We ran r²SCAN on Cs3 Cu1 Rb2 Sb2 (R-3m) and found that its static k value is 13. When zircon-type LuVO4 (I41/amd) (under uniaxial strain of +2% in the [110] direction, other dimensions fixed) is calculated with PBEsol, the static k value is 12. When Ge2 O8 Si1 Sn1 (P-4) is calculated with PBEsol, the static k value is 6. We ran PBEsol on Li2 O3 Pt1 (C2/m) (+2.25% uniaxial deformation along [100]) and found that its static k value is 24. When Al2 Au2 S3 Se1 (Cm) is calculated with PBEsol, the static k value is 10. We ran PBEsol on K1 Na2 O4 P1 (I-42m) and found that its static k value is 7. We ran PBEsol on cubic BaZrO3 (Pm-3m) and found that its static k value is 75. Measurements on BaZrO3 (Pm-3m) find a static permittivity of 36 (cubic perovskite, ceramic, 300 K, dielectric spectroscopy). We ran r²SCAN on Ag2 Pb1 S2 Se2 Sn1 (C2) and found that its static k value is 24. When O3 Si1 Sr1 (P212121) (at the lattice parameters of BaSiO3) is calculated with r²SCAN, the static k value is 9. In experiments on unstrained O3 Si1 Sr1 (C2/c), the static permittivity is 7 (approximate value). When Ge1 Mg1 P2 (Pna21) is calculated with PBEsol, the static k value is 12. When Fr2Rb3KH6 (Cm) is calculated with r²SCAN, the static k value is 9. We ran PBEsol on Ga2 S1 Se1 Te2 Zn1 (P1) ((100) in-plane biaxial strain of +1.6%) (remark: doubtful) and found that its static k value is 12. When Ag1 As1 Sc2 Se2 (I-4m2) (+1% uniaxial deformation along [100]) is calculated with r²SCAN, the static k value is 10. We ran r²SCAN on In1 O3 Sc1 (Pna21) and found that its static k value is 18. When Cd2 In2 S8 Zn3 (F222) is calculated with r²SCAN, the static k value is 9. When LiNbO3-type ZnGeO3 (R3c) is calculated with r²SCAN, the static k value is 18.